DFT results

We ran DFT (PBEsol) on orthorhombic LiBiPCl in No. 31 and found that its G_Hill is 18.80 GPa, its Hill-averaged Young's modulus is 46.73 GPa, its ν (Hill average) is 0.243, its longitudinal acoustic velocity (polycrystalline average) is 3.288 km/s and its polycrystalline transverse sound velocity is 1.916 km/s.
When monoclinic ordered GeS0.5Te0.5 in No. 6 (+1.6% biaxial strain in the (001) plane) is calculated with DFT (PBEsol), the computed electronic band gap is 0.3 eV.
When Pb2TiTaO6 in I4/m is calculated with MACE-MPA-0 (machine-learned potential), the V/N is 13 Å³/atom.
When rhombohedral SbScSeTe2 in No. 160 is calculated with PBE+D3(BJ), the ΔH_f is -0.8 eV per atom.
We ran HSE06@PBE on orthorhombic ordered In0.75Ga0.25P in No. 38 (+1.5% biaxial strain in the (001) plane) and found that its computed electronic band gap is 1.2 eV. Experimentally, In0.75Ga0.25P (P63mc) has a band gap of 1.6 eV (nanostructure, 10 K, photoluminescence assigned to band-to-band emission).
We ran SevenNet-0 (machine-learned potential) on rhombohedral ordered Hf0.5Zr0.5C in No. 166 (-1.2% biaxial strain in the (0001) plane) and found that its strain energy E_s is 5.231 meV per atom and its mean in-plane stress (negative in compression) is -5.492 GPa.
We ran DFT (PBEsol) on cubic Zn2C in No. 225 and found that its V/N is 11 Å³/atom.
When rutile stannic oxide (+1.5% biaxial strain in the (001) plane) is calculated with PET-OMat-S (machine-learned potential), the V/N is 13 Å³/atom. Experiment gives unstrained SnO2 (P42/mnm) a volume of 11.91 Å³/atom (diffraction).
When CeNiSn in P63/mmc (at 0.5 GPa) is calculated with r2SCAN meta-GGA, the V/N is 22 Å³/atom. In experiments on CeNiSn (Pnma) at ambient pressure, the volume is 21.77 Å³/atom (diffraction).
When InScN2 in P3m1 is calculated with DFT (PBEsol), the static k value is 13.
We ran DFT-LDA on PtOTe in P3m1 (remark: doubtful) and found that its electronic DOS in a window of about ±0.2 eV centered on the Fermi energy is 0.094 states/eV per atom.
When hexagonal InB5N6 in No. 189 is calculated with PET-OMAD-S+D3(BJ) (machine-learned potential), the V/N is 10 Å³/atom.
When BaCoSO in Cmcm (+1% biaxial strain in the (100) plane) is calculated with WC, the electronic DOS in a window of about ±0.2 eV centered on the Fermi energy is 0.559 states/eV per atom, the degree of spin polarisation around E_F is -86.67 % and the largest local magnetic moment (spin contribution) is 2.381 Bohr magnetons. When unstrained BaCoSO (orthorhombic, BaZnSO type, Cmcm) is measured, the ordered moment is 3.017 μB (single crystal, for Co, 100 K, neutron Laue diffraction refinement).
We ran CHGNet 0.3.0+D3(BJ) (machine-learned potential) on monoclinic Sn2GeSe6 in No. 12 and found that its V/N is 24 Å³/atom.
When tetragonal BaCaHf2O6 in No. 123 is calculated with r2SCAN meta-GGA, the electron effective mass m* is 0.48 m_0.
When cubic platinum(IV) oxide (PtO2) in No. 225 is calculated with HSE06 hybrid DFT, the computed electronic band gap is 0.0 eV. Measurements on PtO2 (P-3m1) find a band gap of 1.3 eV (film, optical).
When rhombohedral PbSiAs2 in No. 160 (+1.5% biaxial strain in the (0001) plane) is calculated with HSE06 hybrid DFT (remark: doubtful: the step to a band edge, which was taken from another method's bands, may not hold here), the computed smallest valence-to-conduction band gap at the same k-point is 0.461 eV.
When CuNi3In2 in P-6m2 (+1% biaxial strain in the (0001) plane, other dimensions held) is calculated with SevenNet-l3i5 (machine-learned potential), the strain energy E_s is 2.634 meV per atom and the mean in-plane stress (negative in compression) is 2.575 GPa.
When WMoSe4 in P-3m1 (at 3 GPa) is calculated with DFT-LDA, the V/N is 19 Å³/atom.
When hcp metallic lead in No. 194 is calculated with DFT-LDA, the V/N is 29 Å³/atom. In experiments on it, the volume is 29.31 Å³/atom (diffraction).
When tetragonal PbSc2HfO6 in No. 123 is calculated with DFT (PBE), the mass per unit volume is 7.398 g/cm3, the mean NN distance is 2.144 Å, the length of lattice vector a is 3.944 Å, the length of lattice vector c is 8.249 Å and the average nearest-neighbor distance at the 4-coordinate Pb site is 2.789 Å.
We ran PBE+D3(BJ) on rhombohedral tantalum ditelluride (TaTe2) in No. 166 (-1.5% uniaxial strain along [11-20]) and found that its electronic DOS in a window of about ±0.2 eV centered on the Fermi energy is 0.644 states/eV per atom, its average Fermi velocity is 5.015 10⁵ m/s, its strain energy E_s is 1.605 meV per atom and its σ (uniaxial, tension positive) is -1.329 GPa.
When beta-silicon nitride in No. 176 (-2.4% biaxial strain in the (10-10) plane, other dimensions held) is calculated with MACE-MPA-0 (machine-learned potential), the strain energy E_s is 23.44 meV per atom and the mean in-plane stress (negative in compression) is -15.61 GPa.
We ran DFT (PBEsol) on hexagonal Zn2Al2O5 in No. 194 (-1% biaxial strain in the (10-10) plane) and found that its electron effective mass m* is 0.30 m_0.